DFT results

When Cs2Ba3(P2O7)2 [P212121] is calculated with r2SCAN0, the calculated energy gap is 7.72 eV.
Measurements on CuGaSe2 (I-42d) find a band gap of 1.68 eV (bulk). When chalcopyrite CuGaSe2 [I-42d] is calculated with PBE, the calculated energy gap is 0.00 eV.
In experiments on NaGe3P3 (Pmc21), the band gap is 2.06 eV (powder, diffuse reflectance). When NaGe3P3 [Pmc21, no. 26] (structure from r2SCAN relaxation) is calculated with HISS, the calculated energy gap is 2.04 eV.
When Zn2MoO4(TeO3) [P21] is calculated with r2SCANh, the calculated energy gap is 4.69 eV.
When LaB6 [Pm-3m, no. 221] (structure from r2SCAN relaxation) is calculated with HISS, the calculated energy gap is 0.00 eV.
When Na2ZnGe2Se6 (tetragonal) is measured, the band gap is 2.36 eV. When Na2ZnGe2Se6 [I4/mcm] (on the r2SCAN+rVV10 structure) is calculated with B3LYP, the calculated energy gap is 2.54 eV.
In experiments on InSb2S4Cl (C2/m), the band gap is 1.8 eV (UV-vis diffuse reflectance). When InSb2S4Cl [C2/m, no. 12] (using the r2SCAN-rVV10 relaxed structure) is calculated with G0W0 from PBE, the calculated energy gap is 2.22 eV.
We ran HLE17 on Li2WO3(TeO3) [P21/c] (on the r2SCAN structure) and found that its calculated energy gap is 3.82 eV.
When Cr2HgS4 (Fd-3m) is measured, the optical gap is 1.4 eV (optical absorption edge). When spinel Cr2HgS4 (structure from r2SCAN relaxation) is calculated with G0W0 from r2SCAN+U with spin-orbit coupling, the calculated energy gap is 1.27 eV.
When wolframite TaInO4 [P2/c, no. 13] is calculated with HSEsol, the calculated energy gap is 5.38 eV.
We ran HSE06 on WOF4 [P-1, no. 2] (remark: it relaxed far from the starting structure) and found that its calculated energy gap is 6.57 eV.
Measurements on Bi2Mo3O12 (P21/c) find a band gap of 2.88 eV. When Bi2Mo3O12 [P21/c] is calculated with HSE06, corrected for spin-orbit coupling, the calculated energy gap is 3.74 eV.
Experimentally, Sr2Si5N8 (Pmn21) has an optical gap of 4.4 eV (approximate, reflection spectrum). When Sr2Si5N8 [Pmn21, no. 31] (structure from r2SCAN relaxation) is calculated with r2SCAN0, the calculated energy gap is 5.47 eV.
We ran HSE06 on diamond-cubic Ge [Fd-3m] and found that its calculated energy gap is 0.72 eV.
Experiment gives YbKSiS4 (monoclinic) a band gap of 2.34 eV (single crystal). We ran CAM-B3LYP on YbKSiS4 [P21, no. 4] (structure from r2SCAN relaxation) and found that its calculated energy gap is 4.87 eV.
As measured, Zn2BaAs2 (tetragonal ThCr2Si2-type (beta), I4/mmm) has a band gap of 0.23 eV (ceramic, four-probe dc conductivity). We ran QSGW on orthorhombic Zn2BaAs2 (structure from r2SCAN relaxation) and found that its calculated energy gap is 1.15 eV.